We ran SCAN+rVV10 on Nb7C2N5 (Immm, No. 71) (+2% (010) biaxial strain) and found that its DOS within ~0.4 eV of E_F is 0.409 states/eV per atom.
We ran PBEsol+DMFT on NiAg8In5 (Amm2) and found that its largest long-lived d-shell local moment in the paramagnetic state is 0.187 μ_B, its largest unscreened (instantaneous) d-shell local moment is 0.986 μ_B and its m*/m_band is 1.231.
When cobalt metal (Fm-3m, No. 225) is calculated with LDA, the average volume per atom is 10 Å^3/atom. Measurements on it find a volume of 11.17 Å³/atom (diffraction).
When Ti4C5 (I4/m, No. 87) is calculated with optB88-vdW (remark: doubtful: it includes the strain energy of another functional's geometry), the formation energy is -0.2 eV/atom.
When MgAl2Se2Te2 (C2, No. 5) is calculated with TASK (remark: doubtful), the directional harmonic mean hole mass ⟨1/m_h*⟩⁻¹ is 0.906 m_0.
When ordered Hf0.5Ti0.5N (Pmmn, No. 59) is calculated with GGA-PBEsol, the average volume per atom is 10 Å^3/atom.
We ran r²SCAN on CaPdSn2 (Cmcm, No. 63) and found that its average volume per atom is 25 Å^3/atom.
When Fe2MnPd (Fm-3m) (at 15 GPa) is calculated with r²SCAN, the calculated band gap is 0.0 eV.
When V2TaC2 (C2/c, No. 15) is calculated with r²SCAN+D3(BJ)-ATM, the DOS within ~0.2 eV of E_F is 0.521 states/eV per atom.
We ran LDA on MnCo2Ni (I-4m2) (remark: without LO-TO splitting) and found that its ω_max(Γ) is 298 cm⁻¹.
We ran GGA-PBEsol on Ba3InO (Pm-3m, No. 221) and found that its average volume per atom is 32 Å^3/atom.
We ran PET-MAD-S 1.6 (machine-learned potential) on Ti2NbN3 (Immm) (remark: without LO-TO splitting) and found that its ω_max(Γ) is 554 cm⁻¹.
We ran GGA-PBEsol on CsRbAg2Br6 (P4/mmm) (P4/mmm order with 67% unlike pairs) and found that its DOS within ~0.4 eV of E_F is 0.260 states/eV per atom and its E − E(I-4m2 ordering) is -0.531 meV/atom.
We ran r²SCAN on ZnTaNi2 (P4/mmm) and found that its calculated density is 11.79 g/cm^3, its mean distance to the closest neighbouring atom is 2.534 angstrom, its lattice constant a is 2.752 angstrom, its unit-cell parameter c is 6.766 angstrom and its average of the 8 shortest interatomic distances from the Zn site is 2.488 angstrom.
When Cd2Sn3O8 (C2/m, No. 12) is calculated with r²SCAN, the electron effective mass m* is 0.24 m_0.
We ran r²SCAN on orthorhombic cadmium diphosphide (+2% (100) biaxial strain) and found that its directional harmonic mean hole mass ⟨1/m_h*⟩⁻¹ is 0.545 m_0, its energy difference ΔE with respect to the unstrained lattice is 5.182 meV/atom and its average in-plane stress (σ_xx + σ_yy)/2 (tensile > 0) is 1.868 GPa.
When Mo2VSi2 (P4/mbm) is calculated with LDA (remark: doubtful: it includes the strain energy of another functional's geometry), the formation energy is -0.4 eV/atom.
When LuGaAl2O6 (P4/mmm, No. 123) is calculated with r²SCAN, the calculated density is 6.805 g/cm^3, the mean distance to the closest neighbouring atom is 1.968 angstrom, the lattice constant a is 5.133 angstrom, the unit-cell parameter c is 3.655 angstrom and the average of the 12 shortest interatomic distances from the Ga site is 2.576 angstrom.
When PbSn2S3 (P-3m1) (-2.25% uniaxial strain along [1-100]) is calculated with GGA-PBEsol, the average volume per atom is 24 Å^3/atom.
When VMo2Se2Te4 (P3m1, No. 156) (at the lattice parameters of HfMo2Se2Te4) is calculated with r²SCAN+rVV10, the DOS within ~0.2 eV of E_F is 0.239 states/eV per atom, the near-E_F spin polarization is 36.42 % and the maximum spin magnetic moment on a single atom is 1.410 μ_B.
We ran r²SCAN on niobium(IV) oxide (I4_1/amd, No. 141) (+3% (001) biaxial strain) and found that its calculated band gap is 0.0 eV. Measurements on unstrained NbO2 (I41/a) find a band gap of 0.88 eV.
When Ga7P3As3Sb (Imm2, No. 44) is calculated with TM, the calculated direct gap E_g,dir is 0.769 eV.
When Sr2RuZnO6 (C2/m, No. 12) is calculated with HSE, the maximum spin magnetic moment on a single atom is 1.393 μ_B.
We ran GGA-PBEsol on Cs6OSe2 (P-3m1, No. 164) (remark: doubtful) and found that its directional harmonic mean hole mass ⟨1/m_h*⟩⁻¹ is 1.330 m_0.